Computed values

## Mn5Si3-type Nb₅Si₃
mBEEF results
atomic volume: 15.9 Å3/atom
measured: Nb5Si3 (I4/mcm): volume 16.03 Å³/atom (diffraction)

## Cs₂NaP (P6₃/mmc, No. 194)
B1WC results
atomic volume: 37.4 Å3/atom

## MgSc2Ir (P4/mmm)
OFR2 results
atomic volume: 20.0 Å3/atom

## BiGaNi₂O₆ (R3, No. 146)
HSEsol results
atomic volume: 10.3 Å3/atom

## Ba2GaO3Br (P4/nmm)
DFT (PBEsol) results
atomic volume: 18.3 Å3/atom

## IrKSe₂ (P3̄m1, No. 164)
SevenNet-0 (machine-learned potential) results
atomic volume: 24.3 Å3/atom

## AsB₂Ga₂N₃ (P3m1, No. 156), pressure: 4 GPa
rev-vdW-DF2 results
atomic volume: 11.6 Å3/atom

## In₂O₃ (P6₃mc, No. 186), pressure: 12 GPa
DFT (r2SCAN) results
atomic volume: 11.9 Å3/atom
measured: In2O3 (R-3c) at ambient pressure: volume 12.61 Å³/atom (diffraction)

## VCoGe2 (P4/nmm), -1% biaxial strain in the (001) plane
DFT (PBEsol) results
atomic volume: 13.1 Å3/atom

## HfNbO₆Pb₂ (P4/mmm, No. 123), P4/mmm configuration, 33% heteroatomic pairs
DFT (PBEsol) results
atomic volume: 13.6 Å3/atom

## BrCdClFK (Cm, No. 8)
DFT (PBEsol) results
atomic volume: 25.9 Å3/atom

## AlSr₆Zn (Pmmm, No. 47)
MACE-MPA-0 (machine-learned potential) results
atomic volume: 41.7 Å3/atom

## Cu₃Ir₂Pt₂ (C2/m, No. 12)
hybrid DFT (HSE06) results
atomic volume: 13.6 Å3/atom

## Ru3Ni (Pmm2), +0.75% biaxial strain in the (001) plane
DFT (PBEsol) results
atomic volume: 12.8 Å3/atom

## MoN₂Ta₃ (P3m1, No. 156)
PET-OMAD-S (machine-learned potential) results
atomic volume: 12.8 Å3/atom

## Fe2Au6Li (C2/m)
MACE-MPA-0 (machine-learned potential) results
atomic volume: 16.3 Å3/atom

## 4Hb-S₂Ta
DFT-LDA results
atomic volume: 17.8 Å3/atom
measured: S2Ta (Fmm2): volume 35.06 Å³/atom (diffraction)

## Fe₃Pt₄Si (I4/mmm, No. 139)
DFT (r2SCAN) results
atomic volume: 13.8 Å3/atom

## RhTa (P4/nmm, No. 129)
DFT (r2SCAN) results
atomic volume: 16.1 Å3/atom

## BiS₃Sc₄ (I4/mmm, No. 139)
DFT (r2SCAN) results
atomic volume: 20.4 Å3/atom

## Pt7Pd (Fm-3m)
GFN1-xTB (tight binding) results
atomic volume: 17.1 Å3/atom

## O₁₂Pb₂W₂Y₂Zn (R3̄, No. 148)
SevenNet-l3i5 (machine-learned potential) results
atomic volume: 13.3 Å3/atom

## ZrGa2F8 (C2/m)
PET-MAD-S 1.6 (machine-learned potential) results
atomic volume: 14.0 Å3/atom

## Ge₄Ta₂TiZr₃ (Amm2, No. 38)
DFT (PBEsol) results
atomic volume: 17.4 Å3/atom

## GeIr₄Si₃Zr₄ (Pm, No. 6), -4.5% axial strain in the [100] direction
MACE-MPA-0 (machine-learned potential) results
atomic volume: 16.3 Å3/atom

## Al₈AsN₂P₄Sb (Fmm2, No. 42), +1.5% axial strain in the [001] direction
DFT (PBEsol) results
atomic volume: 18.5 Å3/atom

## Ba₅CuZn₄ (P4/mmm, No. 123)
WC results
atomic volume: 29.4 Å3/atom

## CdCsLuS₃ (Cmcm, No. 63)
DFT (PBEsol) results
atomic volume: 27.0 Å3/atom

## CaCu4As2 (P42/mnm)
PET-MAD-S 1.6 (machine-learned potential) results
atomic volume: 15.5 Å3/atom

## Co₂Cu₃Mo (P6̄m2, No. 187)
DFT (PBEsol) results
atomic volume: 12.0 Å3/atom

## RuPtP (F-43m), +1% biaxial strain in the (110) plane
PET-OMAD-S (machine-learned potential) results
atomic volume: 14.3 Å3/atom

## RbBeP (P63/mmc)
mBEEF results
atomic volume: 22.6 Å3/atom